Simulation summary

When LuSi2NbO8 (space group I-4m2) is calculated with MACE-MPA-0 (machine-learned potential), the volume is 11 Å³/atom.
When PdP2 (space group C2/c) is calculated with LDA, the volume is 16 Å³/atom.
When MgZnO2 (space group Pmc2_1) is calculated with rigid-ion Morse (force field), the volume is 12 Å³/atom.
When Si3C2Sn (space group P1) is calculated with PET-OMat-S (machine-learned potential), the volume is 15 Å³/atom.
We ran PET-MAD-S 1.6 (machine-learned potential) on TaNbN2 (space group Imm2) and found that its volume is 11 Å³/atom.
When InGaAl4P6 (space group P3m1) is calculated with LDA, the volume is 21 Å³/atom.
When NiTiO3 (R-3) is measured, the volume is 10.08 Å³/atom (diffraction). We ran PET-OMat-S (machine-learned potential) on ilmenite NiTiO3 (space group R-3) (remark: not the ground state) and found that its volume is 10 Å³/atom.
When CuAlTi2O6 (space group R3) is calculated with MACE-MPA-0 (machine-learned potential), the volume is 10 Å³/atom.
In the lab, CoB (Pnma) shows a volume of 7.86 Å³/atom (diffraction). We ran r2SCAN on CoB (space group Pnma) and found that its volume is 8 Å³/atom.
We ran PBEsol on GeSiO4 (space group F222) and found that its volume is 10 Å³/atom.
When MgSn4GeO6 (space group Pmm2) is calculated with r²SCAN+rVV10, the volume is 17 Å³/atom.
When WMoGe4 (space group Cmme) is calculated with PBEsol, the volume is 15 Å³/atom.
When Si2CN4 (space group Aea2) is calculated with MACE-MPA-0 (machine-learned potential), the volume is 14 Å³/atom.
When CeZrO2S2 (space group R3m) is calculated with PBE+D3(BJ), the volume is 18 Å³/atom.
Experiment gives LiBr (Fm-3m) a volume of 20.81 Å³/atom (diffraction). We ran PET-MAD-S 1.6+D3(BJ) (machine-learned potential) on wurtzite LiBr (space group P63mc) and found that its volume is 24 Å³/atom.
When CdSe (P63mc) is measured, the volume is 28.05 Å³/atom (diffraction). We ran WC on zinc-blende CdSe (space group F-43m) and found that its volume is 28 Å³/atom.
We ran LDA on Hf4CN2 (space group I4/mmm) and found that its volume is 13 Å³/atom.
We ran LDA on GaB3N3As (space group Cm) and found that its volume is 12 Å³/atom.
Experiment gives Li2SiO3 (Cmc21) a volume of 9.84 Å³/atom (diffraction). When Li2SiO3 (space group Cmc21) is calculated with rigid-ion Morse (force field), the volume is 10 Å³/atom.
When Al6P5As (space group Pmm2) is calculated with GFN1-xTB (tight binding), the volume is 21 Å³/atom.
We ran r2SCAN on Hf2ZrCN2 (space group Pm) and found that its volume is 12 Å³/atom.
In the lab, InAs (F-43m) shows a volume of 27.79 Å³/atom (diffraction). We ran PBE+D3(BJ) on zinc-blende InAs (space group F-43m) and found that its volume is 29 Å³/atom.
Experiment gives AlSb (F-43m) a volume of 28.86 Å³/atom (diffraction). When AlSb (space group F-43m) is calculated with MACE-MPA-0+D3(BJ) (machine-learned potential), the volume is 29 Å³/atom.
We ran PET-OMAD-S (machine-learned potential) on CoNiSi4 (space group P4/mmm) and found that its volume is 13 Å³/atom.